DFT results

With BEEF-vdW, we obtain for tetragonal SnCd2GeAs4 (space group I-42m) a computed E_gap of 0.00 eV.

With HSE06 hybrid DFT, we obtain for NaAlSiSe4 (space group I-4) a computed E_gap of 3.80 eV.

Calculations on tetragonal CaLi2OS (space group P4/mmm) with HSE12s yield a computed E_gap of 4.23 eV.

With DD-r2SCANH, we obtain for rhombohedral Zn2CdMg2Se5 (space group R3m) (biaxially strained by +0.5% in the (0001) plane) a computed E_gap of 2.76 eV.

Calculations on Cu2ZnSnSeSTe2 (space group Cm) with HSE06 hybrid DFT (remark: doubtful) yield a computed E_gap of 0.46 eV.

With r2SCAN0, we obtain for orthorhombic Hg4CdSe5 (space group Imm2) a computed E_gap of 0.83 eV.

With DFT-LDA, we obtain for O1-nickel dioxide (applied [11-20]–[0001] shear of +4.5%) (remark: doubtful: it relaxed to a cell whose proportions differ from the given one's by over 8%) a computed E_gap of 0.68 eV.

Calculations on Sr2HfTe4 (space group Pbam) with MGGAC yield a computed E_gap of 1.01 eV.

With GW (G0W0 from r2SCAN), we obtain for monoclinic Al8C2S7O (space group Cm) a computed E_gap of 3.58 eV.

Calculations on tetragonal BiCa3BrCl2 (space group P4/mmm) with HSE06 hybrid DFT yield a computed E_gap of 2.56 eV.

Calculations on monoclinic Ga2SiGeTe2 (space group Cm) with r2SCAN+rVV10 yield a computed E_gap of 0.66 eV.

With HSE06 hybrid DFT, we obtain for rhombohedral In2Ga5P3Bi4 (space group R3m) (in the In2Ga5P3Sb4 lattice) a computed E_gap of 0.00 eV.

Calculations on trigonal SnGe3Pb8 (space group P3m1) with HSE06 hybrid DFT yield a computed E_gap of 0.00 eV.

With GLLB-SC, we obtain for rhombohedral HgCaCl2 (space group R-3m) a computed E_gap of 5.54 eV.

Calculations on tetragonal Ga3RuFe2 (space group P4/mmm) with HSEsol (remark: doubtful: it relaxed to a cell whose proportions differ from the given one's by over 8%) yield a computed E_gap of 0.00 eV.

Calculations on orthorhombic Pt2Ta (space group Cmcm) (applied [001]–[100] shear of +4.5%) with HSE06 hybrid DFT yield a computed E_gap of 0.00 eV.

With AM05, we obtain for monoclinic magnesium niobate (space group P21/c) a computed E_gap of 3.02 eV. In the lab, MgNb2O6 (Pbcn) shows an optical gap of 4.2 eV (single crystal, 15 K, optical absorption edge).

With rev-vdW-DF2, we obtain for cubic SnZnRh (space group F-43m) a computed E_gap of 0.00 eV.

With HSE06 hybrid DFT, we obtain for tetragonal PtLaN (space group P42/mmc) a computed E_gap of 0.00 eV.

Calculations on Ga4AsPSb2 (space group I-4) (+1% uniaxial strain along [100]) with B3LYP yield a computed E_gap of 0.91 eV.

With HISS+SOC, we obtain for CdIn2GeN4 (space group I-42m) a computed E_gap of 1.87 eV.

With HSE06 hybrid DFT, we obtain for tetragonal Hf2Te (space group I4/mmm) a computed E_gap of 0.00 eV.

Calculations on monoclinic V10ScZr (space group C2/m) with HISS yield a computed E_gap of 0.00 eV.

With PBEsol+DMFT, we obtain for PtNiTe4 (space group C2/m) a computed E_gap of 0.00 eV.